Computed values

Compound  Space group  Case  observed  Functional  Result
LuFrTe2  P6_3/mmc, No. 194  -  -  DFT-HSE06  computed smallest direct gap 2.278 eV
AlInBP3  Cm, No. 8  on the lattice of InAlBAs3  -  DFT-HSE06  computed smallest direct gap 1.584 eV
pyrochlore lutetium dititanate  -  +1% biaxial strain in the (001) plane  -  DD-RSH-CAM+SOC  computed smallest direct gap 5.408 eV
Sr3SSe2  Immm, No. 71  -  -  DSH  computed smallest direct gap 4.218 eV
strontium titanium trioxide (SrTiO3)  P2_1/m, No. 11  +1.5% uniaxial strain along [001]  unstrained SrTiO3 (cubic perovskite): smallest direct gap 3.75 eV (298 K, Gamma-Gamma)  HISS  computed smallest direct gap 6.748 eV
Ga3AgAs2Se2  P-4m2, No. 115  -  -  SCAN  computed smallest direct gap 0.239 eV
silicon(IV) bromide (SiBr4)  I-42m, No. 121  at 1 GPa  -  GW (G0W0 from PBEsol)  computed smallest direct gap 6.894 eV
KCs2OI  P4/mmm, No. 123  -  -  r²SCAN+D4  computed smallest direct gap 0.795 eV
SnSi3  Cm, No. 8  +3% biaxial strain in the (001) plane, other dimensions held  -  DFT-HSE06  computed smallest direct gap 1.147 eV; energy relative to the unstrained structure 23.73 meV/atom; mean in-plane normal stress in the tension-positive convention 5.098 GPa
TiGeO4  Cmmm, No. 65  -  -  DD-r²SCANH  computed smallest direct gap 3.199 eV
CsRbAgSb  Ama2  +3% biaxial strain in the (001) plane, other dimensions held  -  GW (G0W0 from HSE06)  computed smallest direct gap 2.027 eV
Ca2TeI2  R-3m, No. 166  -  -  DFT-HSE06  computed smallest direct gap 4.208 eV
IrCsSe2  R-3m, No. 166  on the lattice of CsIrS2  -  DFT-r2SCAN  computed smallest direct gap 1.486 eV
CuAuZnGeSe4  I-4  -  -  DFT-HSE06  computed smallest direct gap 0.709 eV
bixbyite Al2O3  Ia-3  -  Al2O3 (R-3c): band gap 8.8 eV  DFT-HSE06  computed smallest direct gap 7.351 eV
TeO2  C2  -1.5% biaxial strain in the (100) plane  unstrained TeO2 (alpha-TeO2 (paratellurite), P41212): smallest direct gap 3.79 eV (powder, diffuse reflectance spectroscopy)  DFT (LDA)  computed smallest direct gap 3.069 eV
K2HOCl  P2_1/m, No. 11  +2% uniaxial strain along [001], other dimensions held  -  PBEsol+D3(BJ)  computed smallest direct gap 3.744 eV
AlGaIn3N5  R3m, No. 160  -  -  DFT (LDA)  computed smallest direct gap 0.329 eV
SrBaGe  F-43m, No. 216  on the lattice of BaSrSi  -  DFT-HSE06  computed smallest direct gap 0.561 eV
SnCdNaKS4  I-4, No. 82  -  -  revPBE0+SOC  computed smallest direct gap 3.834 eV
Ag2SrSe2  P-3m1, No. 164  -  -  DD-r²SCANH  computed smallest direct gap 1.794 eV
Al2GaB2N5  Cm, No. 8  +5.4% shear strain between [001] and [010]  -  DFT-HSE06  computed smallest direct gap 4.305 eV; energy relative to the unstrained structure 14.55 meV/atom; shear component of the stress tensor 9.891 GPa
Al3Ga2InP6  P-4m2, No. 115  -  -  sX-LDA  computed smallest direct gap 1.905 eV
Cd7MgS8  P3m1, No. 156  -  -  GW (G0W0 from r²SCAN)  computed smallest direct gap 2.537 eV